Calculated properties

formula & symmetry & case & functional & remark & result & measured \\
\hline
ordered Si$_{0.5}$Ge$_{0.5}$O$_{2}$ & P2$_{1}$ & - & PBE & - & electron effective mass m* 0.56 m_e & - \\
Ga4SnO8 & C2/m & +4.5% biaxial strain in the (100) plane & PBE & - & maximum distance from O to its first-shell neighbors 2.180 Å; lattice strain Δd/d$_{0}$ of the (100) planes -5.203 % & - \\
InAlO3 & Cm & -2.25% uniaxial strain along [001] & r²SCAN & - & electron effective mass m* 0.29 m_e & - \\
InMnF$_{5}$ & Cmcm & - & PBE+U & - & largest local spin magnetic moment μ$_{spin}$ 4.680 Bohr magnetons & - \\
Ga$_{3}$Li & Pm-3m & - & PBEsol+D3(BJ) & - & electronic density of states near the Fermi level (within about 0.2 eV) 0.313 states/eV per atom & - \\
Sn$_{6}$Cu$_{2}$Au$_{3}$Co & P-3m1 & - & PBEsol & - & unit-cell edge length a 4.166 Å; lattice constant c 15.93 Å; calculated density 10.33 g/cc; mean nearest-neighbour (NN) spacing 2.633 Å & - \\
AgScPt3O8 & R3m & - & MACE-MPA-0+D3(BJ) (machine-learned potential) & - & mean atomic volume 12 Å³/atom & - \\
NaCl-type indium(III) arsenide & - & - & MS2 & - & mean atomic volume 23 Å³/atom & InAs (F-43m): volume = 27.79 Å³/atom (diffraction) \\
SnMg$_{2}$SiN$_{4}$ & I-4 & +1.5% biaxial strain in the (100) plane & PBEsol & doubtful & harmonic mean of the directional hole effective masses 1.078 m_e & - \\
Cd$_{3}$Na$_{2}$Te$_{4}$ & P-43m & at 1 GPa & PBEsol & doubtful & mean electronic dielectric constant ε$_{∞}$ 7.418 & - \\
TiSiC$_{2}$ & P3m1 & - & MACE-MPA-0 (machine-learned potential) & - & mean atomic volume 12 Å³/atom & - \\
fcc tantalum metal & - & - & PBEsol & - & electronic density of states near the Fermi level (within about 0.2 eV) 1.175 states/eV per atom; Fermi velocity averaged over the Fermi surface 5.872 10⁵ m/s; total energy with respect to the body-centered cubic phase 271.3 meV atom⁻¹ & - \\
rock-salt CdS & Fm-3m & - & optB88-vdW & - & mean atomic volume 21 Å³/atom & CdS (F-43m): volume = 24.81 Å³/atom (diffraction) \\
Au$_{3}$K$_{3}$Sb$_{2}$ & R-3m & on the lattice of Rb3Au3Sb2 & PBE & - & mean nearest-neighbour (NN) spacing 3.099 Å; mean radius of the first coordination shell around the potassium site 4.000 Å & - \\
AgGaS$_{2}$ (AGS) & Amm2 & - & r²SCAN & - & electronic density of states near the Fermi level (within about 0.4 eV) 0.216 states/eV per atom; frequency of the highest optical mode at Γ in the computed cell 299.3 cm-1 & - \\
VN & F-43m & - & PW91 & without LO-TO splitting & top zone-centre optical mode 523 cm-1 & - \\
PbSrCe$_{2}$O$_{6}$ & R3 & -1% biaxial strain in the (11-20) plane & PBEsol & - & lattice strain Δd/d$_{0}$ of the (11-20) planes 0.954 % & - \\
SnInCuO$_{4}$ & Pmc2$_{1}$ & at 10 GPa & PBEsol & - & electronic density of states near the Fermi level (within about 0.4 eV) 0.175 states/eV per atom & - \\
Pt4Ge3Si3 & P-6m2 & +3% uniaxial strain along [11-20] & PBE & - & electronic density of states near the Fermi level (within about 0.2 eV) 0.350 states/eV per atom; strain energy per atom 3.464 meV atom⁻¹; uniaxial stress (+ tensile, − compressive) 2.497 GPa & - \\
Mg2Pb & Fm-3m & -2% uniaxial strain along [110] & PBE & - & electronic density of states near the Fermi level (within about 0.2 eV) 0.103 states/eV per atom; strain energy per atom 2.478 meV atom⁻¹; uniaxial stress (+ tensile, − compressive) -1.131 GPa & - \\
Zn$_{2}$MgCdSe$_{4}$ & P-42m & +1.6% biaxial strain in the (110) plane & PBE & - & lattice strain Δd/d$_{0}$ of the (110) planes -1.228 % & - \\
CaSO$_{4}$ (calcium sulphate) & F-43m & +1% uniaxial strain along [111] & r²SCAN & - & mean atomic volume 25 Å³/atom & unstrained CaSO4 (Cmcm): volume = 12.72 Å³/atom (diffraction) \\
Sc2Ge2Te5 & P-3m1 & +4.5% biaxial strain in the (0001) plane & PBE & - & computed bandgap 0.6 eV & - \\
NbWO4 & Cmmm & +1.6% biaxial strain in the (001) plane & PBE & - & mean atomic volume 12 Å³/atom & - \\
NbTa$_{2}$TiO$_{8}$ & Cmmm & - & PET-OMat-S (machine-learned potential) & - & mean atomic volume 12 Å³/atom & - \\
WSTe & P-3m1 & - & PET-MAD-S 1.6+D3(BJ) (machine-learned potential) & - & mean atomic volume 22 Å³/atom & - \\
In$_{3}$NPSb & P3m1 & - & revPBE+D3(BJ) & - & mean atomic volume 25 Å³/atom & - \\
gamma titanium aluminide & - & - & PBEsol & - & electronic density of states near the Fermi level (within about 0.2 eV) 0.899 states/eV per atom; Fermi velocity averaged over the Fermi surface 3.736 10⁵ m/s & - \\
HfBaN$_{2}$ & R3m & -1.2% biaxial strain in the (0001) plane & HSE06@PBE & - & computed minimum direct energy gap 3.313 eV & unstrained HfBaN2 (P4/nmm): smallest direct gap = 2.18 eV (298 K, diffuse reflectance) \\
TiZrMgO$_{5}$ & Amm2 & - & r²SCAN & - & maximum distance from Ti to its first-shell neighbors 2.172 Å & - \\
Sn$_{3}$ScAs$_{4}$ & Pm-3m & - & r²SCAN & - & mean atomic volume 23 Å³/atom & - \\
TaSi$_{5}$Ge$_{6}$ & Pmm2 & - & GFN1-xTB (tight binding) & - & electronic density of states near the Fermi level (within about 0.4 eV) 0.604 states/eV per atom & - \\